How well do first-principles methods describe LiAg3Rh2O6 (C2/m)?

Bulk modulus: expt.: 106 GPa (293 K, synchrotron powder XRD in a diamond anvil cell) | calculated: MACE-MPA-0 (machine-learned potential) 91.84 GPa